compound; symmetry; functional; remark; result; lab value
PtNiCo3; P3m1; EAM (force field); -; "elastic constant C44 37.53 GPa; Poisson's ratio from the Hill-averaged bulk and shear moduli 0.416; polycrystalline P-wave velocity 4.466 km s⁻¹; transverse elastic wave velocity in the polycrystal 1.691 km s⁻¹; Debye temperature from elastic constants 244.7 K"; -
Ru₂PtNiAl₄; P4/mmm; MACE-MPA-0 (machine-learned potential); -; elastic constant C44 96.54 GPa; -
SrHfNi₂Sb₂; R3m; MACE-MPA-0 (machine-learned potential); -; elastic constant C44 38.62 GPa; -
Zn2SeTe; P3m1; Stillinger-Weber (force field); -; "elastic constant C44 28.30 GPa; Poisson's ratio from the Hill-averaged bulk and shear moduli 0.316; polycrystalline P-wave velocity 4.718 km s⁻¹; transverse elastic wave velocity in the polycrystal 2.446 km s⁻¹; Debye temperature from elastic constants 276.4 K"; -
FeGa2Te4; P-42m; SevenNet-0 (machine-learned potential); not the ground state; elastic constant C44 14.15 GPa; -
HfCr5CN5; P3m1; MACE-MPA-0 (machine-learned potential); -; "elastic constant C44 130.1 GPa; Poisson's ratio from the Hill-averaged bulk and shear moduli 0.293; polycrystalline P-wave velocity 7.156 km s⁻¹; transverse elastic wave velocity in the polycrystal 3.870 km s⁻¹; Debye temperature from elastic constants 619.5 K"; -
trigonal tellurium; -; PBE+D3; -; "elastic constant C44 44.92 GPa; Poisson's ratio from the Hill-averaged bulk and shear moduli 0.244; polycrystalline P-wave velocity 3.258 km s⁻¹; transverse elastic wave velocity in the polycrystal 1.896 km s⁻¹; Debye temperature from elastic constants 193.3 K"; C44 = 31.8 GPa (single crystal), Poisson's ratio = 0.33 (hexagonal), longitudinal speed of sound = 2610 m/s, transverse speed of sound = 1.41 km/s (polycrystal, 98% dense, ultrasonic pulse-echo), Debye temperature = 152 K (calorimetric, handbook value)
Zn₃SeTe₂; P3m1; PET-OMAD-S+D3(BJ) (machine-learned potential); -; "elastic constant C44 20.14 GPa; Poisson's ratio from the Hill-averaged bulk and shear moduli 0.313; polycrystalline P-wave velocity 3.950 km s⁻¹; transverse elastic wave velocity in the polycrystal 2.061 km s⁻¹; Debye temperature from elastic constants 234.2 K"; -
ZrCoNiSi₂; I-4m2; PET-OMat-S (machine-learned potential); -; elastic constant C44 94.49 GPa; -
Sn₂P; I4₁/amd; MACE-MPA-0 (machine-learned potential); -; elastic constant C44 12.51 GPa; -
TiMoN₂; P-3m1; PET-OMAD-S (machine-learned potential); -; "elastic constant C44 208.6 GPa; Poisson's ratio from the Hill-averaged bulk and shear moduli 0.246; polycrystalline P-wave velocity 8.640 km s⁻¹; transverse elastic wave velocity in the polycrystal 5.017 km s⁻¹; Debye temperature from elastic constants 779.4 K"; -
Zn₂HgSeTe₂; I-4m2; Stillinger-Weber (force field); -; "elastic constant C44 27.55 GPa; Poisson's ratio from the Hill-averaged bulk and shear moduli 0.336; polycrystalline P-wave velocity 3.565 km s⁻¹; transverse elastic wave velocity in the polycrystal 1.772 km s⁻¹; Debye temperature from elastic constants 194.9 K"; -
WZ gallium(III) arsenide; -; GFN1-xTB (tight binding); -; "elastic constant C44 22.57 GPa; Poisson's ratio from the Hill-averaged bulk and shear moduli 0.274; empirically predicted hardness HV 4.365 GPa; polycrystalline P-wave velocity 4.316 km s⁻¹; transverse elastic wave velocity in the polycrystal 2.407 km s⁻¹; Debye temperature from elastic constants 276.4 K"; "GaAs (F-43m): longitudinal speed of sound = 5.09 km/s (298 K), transverse speed of sound = 3.35 km/s (single crystal, 300 K, piezoelectrically active shear mode); GaAs (sphalerite, F-43m): Poisson's ratio = 0.29, Vickers hardness = 7.5 GPa (50 g load); GaAs (zincblende, F-43m): Debye temperature = 344 K (300 K)"
AgAlPt₃O₈; R3m; MACE-MPA-0+D3(BJ) (machine-learned potential); -; "elastic constant C44 4.64 GPa; Poisson's ratio from the Hill-averaged bulk and shear moduli 0.426"; -
RbSnF₃; Pm-3m; GGA-PBE; -; "elastic constant C44 9.54 GPa; Poisson's ratio from the Hill-averaged bulk and shear moduli 0.332; polycrystalline P-wave velocity 3.941 km s⁻¹; transverse elastic wave velocity in the polycrystal 1.975 km s⁻¹; Debye temperature from elastic constants 236.1 K"; -
AlPO4; I-4; PET-OMAD-S (machine-learned potential); -; "elastic constant C44 19.04 GPa; Poisson's ratio from the Hill-averaged bulk and shear moduli 0.080; polycrystalline P-wave velocity 4.774 km s⁻¹; transverse elastic wave velocity in the polycrystal 3.226 km s⁻¹; Debye temperature from elastic constants 417.8 K"; AlPO4 (α-quartz type, P3121): Poisson's ratio = 0.09 (298 K, Hill average from single-crystal constants, ultrasonic pulse), longitudinal speed of sound = 5.29 km/s (298 K, Hill average from single-crystal constants, ultrasonic pulse), transverse speed of sound = 3.55 km/s (298 K, Hill average from single-crystal constants, ultrasonic pulse), Debye temperature = 492.5 K (298 K, from elastic constants, ultrasonic pulse)
Ni₂ZnSi; Fm-3m; r²SCAN; -; "elastic constant C44 98.46 GPa; Poisson's ratio from the Hill-averaged bulk and shear moduli 0.378"; -
TiTaO₄; I-4m2; CHGNet 0.3.0 (machine-learned potential); -; "elastic constant C44 8.43 GPa; Poisson's ratio from the Hill-averaged bulk and shear moduli 0.408"; -
TiSn₂S₃Se₃; P3m1; PET-OMat-S+D3(BJ) (machine-learned potential); -; elastic constant C44 10.67 GPa; -
HfNbMo2C2; P3m1; PET-OMat-S (machine-learned potential); -; "elastic constant C44 68.70 GPa; Poisson's ratio from the Hill-averaged bulk and shear moduli 0.316; polycrystalline P-wave velocity 5.830 km s⁻¹; transverse elastic wave velocity in the polycrystal 3.025 km s⁻¹; Debye temperature from elastic constants 420.3 K"; -
ordered Ti₀.₅Zr₀.₅SSe; P3m1; PET-OMat-S+D3(BJ) (machine-learned potential); -; "elastic constant C44 16.64 GPa; Poisson's ratio from the Hill-averaged bulk and shear moduli 0.225"; -
sc arsenic; -; GGA-PBE; -; "elastic constant C44 24.21 GPa; Poisson's ratio from the Hill-averaged bulk and shear moduli 0.289; polycrystalline P-wave velocity 4.665 km s⁻¹; transverse elastic wave velocity in the polycrystal 2.543 km s⁻¹; Debye temperature from elastic constants 309.0 K"; As (R-3m): Debye temperature = 291 K
ordered Sn₀.₅Ge₀.₂₅Si₀.₂₅; P-4m2; MACE-MPA-0 (machine-learned potential); -; "elastic constant C44 29.56 GPa; Poisson's ratio from the Hill-averaged bulk and shear moduli 0.332; empirically predicted hardness HV 3.561 GPa; polycrystalline P-wave velocity 4.309 km s⁻¹; transverse elastic wave velocity in the polycrystal 2.163 km s⁻¹; Debye temperature from elastic constants 238.3 K"; -
iridium; -; GGA-PBEsol; -; "elastic constant C44 286.5 GPa; Poisson's ratio from the Hill-averaged bulk and shear moduli 0.240; polycrystalline P-wave velocity 5.601 km s⁻¹; transverse elastic wave velocity in the polycrystal 3.275 km s⁻¹; Debye temperature from elastic constants 448.1 K"; C44 = 270 GPa (0 K), Poisson's ratio = 0.26, longitudinal speed of sound = 5.416 km/s (cubic, 0 K), transverse speed of sound = 3050 m/s, or 3.05 km/s (fcc), Debye temperature = 430 K (fcc, mean value)
cuprite-type Ag2O; Pn-3m; LDA; -; elastic constant C44 -3.79 GPa; -
Cs₂Ga₂SO₃; R-3m; SevenNet-0 (machine-learned potential); -; "elastic constant C44 14.26 GPa; Poisson's ratio from the Hill-averaged bulk and shear moduli 0.331; polycrystalline P-wave velocity 4.406 km s⁻¹; transverse elastic wave velocity in the polycrystal 2.213 km s⁻¹; Debye temperature from elastic constants 261.2 K"; -
ordered Mg₀.₅Zn₀.₅Se; R3m; MACE-MPA-0 (machine-learned potential); -; elastic constant C44 17.65 GPa; -
gadolinium hexaboride; Pm-3m; GGA-PBE; -; "elastic constant C44 49.83 GPa; maximum site-projected spin moment 6.752 μ_B"; C44 = 42 GPa (single crystal, 200 K, ultrasonic), ordered moment = 6.9 μB (for Gd, by neutron diffraction)
PbCdSe₂; R-3m; LDA; -; "elastic constant C44 34.90 GPa; Poisson's ratio from the Hill-averaged bulk and shear moduli 0.315; polycrystalline P-wave velocity 3.600 km s⁻¹; transverse elastic wave velocity in the polycrystal 1.871 km s⁻¹; Debye temperature from elastic constants 214.9 K"; -
NiO; R-3m; WC; -; "elastic constant C44 99.73 GPa; maximum site-projected spin moment 1.300 μ_B; Poisson's ratio from the Hill-averaged bulk and shear moduli 0.345; polycrystalline P-wave velocity 6.720 km s⁻¹; transverse elastic wave velocity in the polycrystal 3.269 km s⁻¹; Debye temperature from elastic constants 529.0 K"; ordered moment = 1.94 μB (for Ni, 2 K, neutron powder diffraction), Poisson's ratio = 0.278 (trigonal, single crystal, 296 K, Hill average from single-crystal constants, ultrasonic pulse), longitudinal speed of sound = 6.58 km/s (trigonal, single crystal, 296 K, Hill average from single-crystal constants, ultrasonic pulse), transverse speed of sound = 3.614 km/s (trigonal, single crystal, 300 K, Hill average from single-crystal constants, ultrasonic pulse), Debye temperature = 571.8 K (trigonal, single crystal, 300 K, from elastic constants, ultrasonic pulse)
ZrSi2C3; P3m1; PET-MAD-S 1.6 (machine-learned potential); -; "elastic constant C44 18.26 GPa; Poisson's ratio from the Hill-averaged bulk and shear moduli 0.337"; -
CaSr4; R-3m; PET-OMAD-S (machine-learned potential); -; "elastic constant C44 5.98 GPa; Poisson's ratio from the Hill-averaged bulk and shear moduli 0.271; polycrystalline P-wave velocity 2.870 km s⁻¹; transverse elastic wave velocity in the polycrystal 1.609 km s⁻¹; Debye temperature from elastic constants 145.3 K"; -